Computed values

Formula & Space group & Case & measured & Functional & Remark & Computed band gap [eV] \\
\hline
Hg$_{2}$ZnSeTe$_{2}$ & Imm2, orthorhombic & uniaxial [100] strain of -3.6%, laterally clamped & - & HSE & - & 0.3 \\
BaB2PbO6 & R-3 & +2% biaxial strain in the (10-10) plane & - & DD-r2SCANH & - & 4.7 \\
La$_{2}$PdZn$_{2}$ & C2/m, monoclinic & - & - & r²SCAN & - & 0.0 \\
YNbO$_{4}$ & P2/c, monoclinic & - & YNbO4 (monoclinic fergusonite, C2/c): band gap 4.56 eV (powder, 300 K, diffuse reflectance) & GGA-PBEsol & - & 3.4 \\
Sc$_{3}$InYN$_{5}$ & R3m, rhombohedral & - & - & HSE & - & 1.5 \\
PdSeO$_{3}$ & P2$_{1}$/m, monoclinic & (001) in-plane biaxial strain of -1.6% & PdSeO3 (P21/m): optical gap 2.71 eV (nanostructure, 2 layers, UV-vis absorption) & r2SCAN0 & - & 3.7 \\
Cr$_{2}$S$_{3}$Se & P3m1, trigonal & external pressure of 4 GPa & - & HSE06+D3(BJ) & - & 0.5 \\
Sr$_{2}$PBr & I4$_{1}$/amd, tetragonal & - & - & DSH & - & 2.5 \\
ScTiAu$_{2}$ & P4/mmm, tetragonal & - & - & HSE & - & 0.0 \\
AuCuCoSn & P3m1, trigonal & external pressure of 10 GPa & - & DFT-LDA & - & 0.0 \\
Ba$_{2}$SrCaS$_{4}$ & P2/m, monoclinic & - & - & GW (G₀W₀@r2SCAN) & - & 3.8 \\
Sr$_{2}$Zn$_{2}$O$_{2}$SeTe & P3m1, trigonal & - & - & GGA-PBEsol & - & 0.9 \\
LaNiO4 & P-1 & +2% uniaxial strain along [001], other dimensions held & - & HISS & doubtful & 3.1 \\
Cs$_{2}$KMoBr$_{6}$ & Fm-3m, cubic & - & - & DD-r2SCANH & - & 5.1 \\
Ba$_{10}$InGa & I4/mmm, tetragonal & - & - & HSE & - & 0.0 \\
ScInAl$_{2}$N$_{4}$ & R-3m, rhombohedral & external pressure of 5 GPa & - & DD-RSH-CAM & - & 3.1 \\
TaRhNi$_{2}$ & P4/mmm, tetragonal & - & - & SCAN & - & 0.0 \\
LaO$_{2}$ & Immm, orthorhombic & - & - & GGA-PBEsol & - & 2.9 \\
chalcopyrite CdSiP$_{2}$ & - & (001) in-plane biaxial strain of -1.5% & unstrained CdSiP2 (chalcopyrite, I-42d): band gap 2.34 eV (single crystal, 300 K, optical absorption edge) & r2SCAN0 & - & 3.0 \\
alpha-Ge$_{3}$N$_{4}$ & - & - & - & GGA-PBEsol & - & 2.2 \\
Y$_{2}$GaAl & P4/mmm, tetragonal & - & - & rSCAN & - & 0.0 \\
La$_{4}$SiGeS$_{2}$ & I-4m2, tetragonal & - & - & HSE & - & 0.0 \\
Sr$_{2}$SiGeO$_{6}$ & P2$_{1}$, monoclinic & - & - & HSEsol & - & 5.6 \\
SrCaMgBiSb & Cmc2$_{1}$, orthorhombic & - & - & sX-LDA & - & 0.5 \\